HSEsol gives the neutral tantalum vacancy (13-fold site) in tetragonal Ta₅Sb₄ (space group I4/m) (27-atom cell) a density of states within about 0.4 eV of the Fermi energy of 0.369 states/eV per atom. mBEEF gives the (001) surface plane of tetragonal WTa₂ (space group I4/mmm) (19.5 Å film) (remark: doubtful: it includes the strain energy of another functional's geometry) a surface formation energy of 2.77 J/m^2. r2SCAN gives a platinum-for-rhodium substitution (site 4 of 4) in tetragonal Rh₉Nb₂Sc (space group P4/mmm) (11.1% Pt) a lattice parameter along the a axis of 3.879 angstrom, a c-axis lattice parameter of 11.70 angstrom, an average distance from the dopant site to its 12 nearest neighbors of 2.762 angstrom and a relative change in volume per atom of 0.674 %. MVS gives the (110) surface plane of cubic Al₂CuCo (space group Fm-3m) (4.1 Å film) an E_vac − EF of 4.74 eV. Experiment gives undoped Ba3SiO (orthorhombic inverse perovskite, Pnma) a band gap of 0.62 eV (ceramic, 300 K, diffuse reflectance). B1WC predicts that neutral copper in an interstitial position in orthorhombic antiperovskite Ba₃SiO (40-atom cell) has a computed largest gap near EF of 0.346 eV, a net spin magnetic moment per cell of 1 μ_B and a maximum local spin moment of 0.014 μ_B. WC predicts that rhombohedral InTlZn₃Se₆ (space group R3) has an atomic volume of 25.7 Å³ per atom. r²SCAN+rVV10+SOC gives Ge substituting for In (site 1 of 5) in In5GaPSb5 (space group Cm) (1 in 15) (remark: doubtful: it includes the strain energy of another functional's geometry) a substitution energy E_sub of 1.07 eV. PBEsol gives Hf2TaGe6 (space group C222) a density of states within about 0.4 eV of the Fermi energy of 0.294 states/eV per atom. PBEsol predicts that a neutral phosphorus self-interstitial in trigonal Pd₆Y₂P₃ (space group P31m) (33-atom cell, from the pure elements) has a formation enthalpy of -0.17 eV. r2SCAN gives the (100) surface plane of tetragonal V₂ZrCaO₈ (space group I-4m2) (3.5 Å film) an E_vac − E_VBM of 7.39 eV. PBEsol gives trigonal InBa₃Sb₂O₉ (space group P-3m1) a density of states within about 0.4 eV of the Fermi energy of 0.055 states/eV per atom, a modulus of rigidity (Hill average) of 80.52 GPa, an E_VRH of 202.7 GPa, an elastic stiffness coefficient c11 of 246.1 GPa, an elastic stiffness coefficient c12 of 86.11 GPa and an elastic stiffness coefficient c13 of 88.62 GPa. PBEsol predicts that a neutral Sn vacancy in Sc3SnO (space group Pm-3m) (35-atom cell) has a density of states within about 0.4 eV of the Fermi energy of 0.823 states/eV per atom. r2SCAN gives the neutral palladium vacancy (site 5 of 5) in tetragonal Pd₁₄MnMg (space group P4/mmm) (32-atom cell) a density of states within about 0.4 eV of the Fermi energy of 1.065 states/eV per atom, a spin polarisation of the electronic states near the Fermi level of -11.17 % and a maximum local spin moment of 4.306 μ_B. When ZnTe (F-43m) is measured, the formation enthalpy is -28.1 kcal/mol (298 K). HSE06 gives ZnTe (space group F-43m) a heat of formation of -0.62 eV per atom. PBEsol+DMFT gives the (100) surface plane of tetragonal MoZr₂Ge₂ (space group P4/mbm) (6.8 Å film) a long-time d-shell moment in the paramagnet (maximum over sites) of 0.239 μ_B, a largest instantaneous d-shell magnetic moment of 1.802 μ_B and a mass enhancement m*/m of 1.074. PET-OMAD-S (machine-learned potential) gives a phosphorus-for-carbon substitution in tetragonal Ti₂CO (space group I4₁/amd) (1 in 8) a substitution energy E_sub of 1.67 eV. r2SCAN predicts that the (100) surface plane of tetragonal Pt₃CoFe₄ (space group I4/mmm) (5.6 Å film) has a nearest-neighbor distance averaged over all atoms of 2.529 angstrom, a separation of the film's two opposite outermost atomic planes of 4.234 angstrom and a closest atom–atom distance of 2.473 angstrom. HSE06 predicts that the (101) surface of LaAuO (space group P4/nmm) (3.5 Å film) has a surface formation energy of 0.64 J/m^2. PBEsol gives a titanium-for-magnesium substitution (site 2 of 2) in orthorhombic V₂Mg₃O₈ (space group Cmce) (1 in 6) a net spin magnetic moment per cell of 2 μ_B and a maximum local spin moment of 0.493 μ_B. rVV10 gives Bi substituting for Se (site 7 of 10) in ZrSnPt3Se10 (space group P3m1) (1 in 30) a substitution energy E_sub of 0.33 eV. EAM (force field) predicts that tetragonal Mo₃Ta₂ (space group P4/mmm) has a B0 of 227 GPa. PBEsol predicts that the (11-20) surface plane of rhombohedral ZrBaO₃ (space group R-3c) (8.9 Å film) has an E_vac − E_VBM of 5.93 eV. OFR2 gives a barium-for-lanthanum substitution in tetragonal RhLaMgGe₂ (space group I-4m2) (1 in 5) a density of states within about 0.4 eV of the Fermi energy of 0.579 states/eV per atom. r²SCAN+rVV10 predicts that the (11-20) surface plane of hexagonal IrCr (space group P-6m2) (6.6 Å film) (remark: doubtful: the cells may be in different spin or electronic states, so their differences needn't come from the stated change) has an E_vac − EF of 4.73 eV. r²SCAN+rVV10 predicts that the neutral tin vacancy (site 2 of 2) in trigonal Pt₂Sn₂S₃Se₅ (space group P3m1) (48-atom cell, from the pure elements) has a formation enthalpy of 4.52 eV. PBEsol+DMFT gives triclinic RuCd₅Te₆ (space group P1) (close pair) a long-time d-shell moment in the paramagnet (maximum over sites) of 0.090 μ_B and a largest instantaneous d-shell magnetic moment of 1.349 μ_B. As measured, undoped BaSi2 (orthorhombic, BaSi2 type, Pnma) has a band gap of 1.3 eV (300 K, indirect; one of two listed values). HSE06 predicts that a rhenium-for-silicon substitution in SrSi2-type BaSi₂ (1 in 16) has a computed largest gap near EF of 0.531 eV and a computed HOMO-LUMO energy gap ΔEHL of 0.000 eV. r2SCAN predicts that rhombohedral Al₃InP₂Sb₂ (space group R3m) has an atomic volume of 26.1 Å³ per atom. GFN1-xTB (tight binding) gives substitutional nickel (site 1 of 3) in open-framework Si (Si24) (1 in 36) a computed HOMO-LUMO energy gap ΔEHL of 0.017 eV. HSE06 predicts that neutral copper in an interstitial position in monoclinic Ge₇S₂Se₂Te₃ (space group Cm) (56-atom cell, from the pure elements) (remark: doubtful: it includes the strain energy of another functional's geometry) has a formation enthalpy of 1.65 eV. PBEsol predicts that tetragonal Ga₄Pd₃PtSr₂ (space group P-4m2) has a density of states within about 0.4 eV of the Fermi energy of 0.515 states/eV per atom. rev-vdW-DF2 predicts that the (11-20) surface of HfTa3C2As2 (space group P3m1) (6.6 Å film) has a density of states within about 0.2 eV of the Fermi energy of 0.548 states/eV per atom.